Compound & Symmetry & Case & Functional & Remark & Result & measured \\
\hline
ordered Tl$_{2}$CTe$_{0.5}$Se$_{0.25}$S$_{0.25}$ & #160 & -2% biaxial strain in the (11-20) plane & r2SCAN meta-GGA & - & elastic strain energy 5.248 meV per atom; average in-plane stress (tensile positive) -1.762 GPa & - \\
TiSnS$_{2}$Se$_{2}$ & - & freestanding sheet & PET-OMat-S (machine-learned potential) & - & formation energy per atom -0.73 eV/atom & - \\
ordered In$_{0.5}$Ga$_{1.5}$O$_{3}$ & #146 & +2.4% biaxial strain in the (0001) plane & GGA-PBEsol & - & calculated lowest direct bandgap 1.929 eV & In0.5Ga1.5O3 (alloy, monoclinic beta-Ga2O3 type (dominant), C2/m): band gap 4.55 eV (film) \\
In3GaSe3S & P3m1 & -2.4% biaxial strain in the (0001) plane, other dimensions held & PBE+D3(BJ) & - & electron band mass 0.11 m₀ & - \\
La$_{2}$PdCuSb$_{4}$ & #115 & -1.5% biaxial strain in the (001) plane & PET-MAD-S 1.6 (machine-learned potential) & - & elastic strain energy 3.392 meV per atom; average in-plane stress (tensile positive) -1.429 GPa & - \\
BaCoV$_{3}$O$_{10}$ & #2 & - & PBE+U & - & largest on-site spin moment 2.950 μ_B & - \\
ordered W$_{0.5}$Mo$_{0.5}$Se$_{2}$ & #187 & - & DFT-LDA & - & direction-averaged hole mass m$_{h}$ (harmonic mean) 0.892 m₀ & - \\
TaSeS & - & sheet & MACE-MPA-0 (machine-learned potential) & - & formation energy per atom -0.96 eV/atom & - \\
InAlO$_{3}$ & #161 & - & r2SCAN meta-GGA & - & direction-averaged hole mass m$_{h}$ (harmonic mean) 2.757 m₀; VRH shear modulus G 108.3 GPa; E$_{Hill}$ 273.2 GPa; elastic constant C$_{11}$ 399.6 GPa; elastic constant C$_{12}$ 163.8 GPa & - \\
barium aluminum tantalate & #123 & +2% biaxial strain in the (001) plane, other dimensions held & GGA-PBEsol & - & average nearest-neighbor distance 2.157 Å; minimum distance from Al to its nearest neighbors 2.034 Å; longest Al–neighbour distance in the first coordination sphere 2.041 Å & - \\
sodium tetrachlorobismuthate & - & freestanding sheet, +2% biaxial strain in its plane & GGA-PBEsol & - & valence band maximum below the vacuum level 7.48 eV & - \\
Mo$_{6}$BC$_{3}$ & #38 & - & GGA-PBEsol & - & atomic volume 10.9 Å³/atom & - \\
BaMnSb$_{2}$ & #139 & -0.75% uniaxial strain along [110] & r2SCAN meta-GGA & - & largest on-site spin moment 4.150 μ_B; elastic strain energy 0.307 meV per atom; uniaxial stress (tension positive) -0.442 GPa & BaMnSb2 (I4/mmm): ordered moment 3.95 μB (for Mn, at 4 K, by neutron diffraction, on a single crystal) \\
lead oxymolybdate & #12 & - & revPBE & - & direction-averaged hole mass m$_{h}$ (harmonic mean) 2.149 m₀ & - \\
ordered Ga$_{0.2}$Sc$_{0.8}$N & #166 & - & GGA-PBE & - & atomic volume 11.1 Å³/atom & - \\
HfSiGeO$_{6}$ & #3 & - & MACE-MPA-0 (machine-learned potential) & without LO-TO splitting & maximum zone-center phonon frequency (no LO-TO splitting) 997 cm^-1 & - \\
Ti$_{2}$Sn & #194 & at 2.5 GPa & GGA-PBE & - & atomic volume 18.3 Å³/atom & Ti2Sn (P63/mmc) at ambient pressure: volume 17.81 Å³/atom (diffraction) \\
hexagonal diamond elemental silicon & - & +2.4% uniaxial strain along [1-100] & SCC-DFTB (tight binding) & - & calculated bandgap energy 1.04 eV & unstrained Si (4-layer polytype, P63/mmc): band gap 1.2 eV (optical transmission) \\
lithium aluminum disulfide & #156 & +1.5% biaxial strain in the (0001) plane & GGA-PBEsol & - & relative change in the (0001) interplanar spacing -1.193 % & - \\
In$_{6}$WO$_{12}$ & #148 & +1% uniaxial strain along [1-100], other dimensions held & r2SCAN meta-GGA & - & elastic strain energy 0.758 meV per atom; uniaxial stress (tension positive) 2.465 GPa & - \\
ordered Ga$_{0.5}$Al$_{0.5}$As & #216 & - & AM05 & doubtful: it includes the strain energy of another functional's geometry & configurational energy (R3m ordering taken as zero) 0.006 meV per atom & - \\
L12 TiZn3 & Pm-3m & - & MACE-MPA-0 (machine-learned potential) & - & atomic volume 15.2 Å³/atom & volume 15.20 Å³/atom (diffraction) \\
Sn3GeSi2N8 & Pm & -0.75% biaxial strain in the (010) plane & GGA-PBEsol & - & elastic strain energy 1.618 meV per atom; average in-plane stress (tensile positive) -2.335 GPa & - \\
Sn$_{2}$NF & #31 & -1% uniaxial strain along [100] & rev-vdW-DF2 & - & elastic strain energy 0.537 meV per atom; uniaxial stress (tension positive) -0.739 GPa & - \\
strontium hafnium oxide & #63 & - & GGA-PBEsol & - & atomic volume 13.4 Å³/atom & - \\
Hf$_{3}$Zr$_{2}$C$_{2}$N$_{3}$ & #160 & -0.8% biaxial strain in the (0001) plane & PW91 & - & near-Fermi-level density of states (DOS, window half-width ≈ 0.2 eV) 0.236 states/eV per atom; elastic strain energy 2.551 meV per atom; average in-plane stress (tensile positive) -4.161 GPa & - \\
CsSc2P2 & I4/mmm & - & GGA-PBE & doubtful: it includes the strain energy of another functional's geometry & formation energy per atom -1.00 eV/atom & - \\
W$_{2}$Mo$_{5}$ & #12 & -1% uniaxial strain along [001] & GGA-PBEsol & - & longest Mo–neighbour distance in the first coordination sphere 2.733 Å; average Poisson strain 0.320 % & - \\
ordered Sn$_{0.25}$Si$_{0.75}$C & #38 & - & revPBE & - & formation energy per atom 0.10 eV/atom & - \\
ordered In$_{0.75}$Ga$_{0.25}$P$_{0.75}$Sb$_{0.25}$ & #6 & -0.5% uniaxial strain along [010] & GGA-PBE & - & calculated bandgap energy 0.00 eV & - \\
FeAu$_{7}$ & #225 & - & GGA-PBEsol & not the ground state & calculated bandgap energy 0.00 eV & - \\
AgTlSe2 & R3m & - & PET-OMat-S (machine-learned potential) & - & wavenumber of the lowest-lying optical phonon at the Brillouin zone centre (negative if imaginary) 25.47 cm^-1 & - \\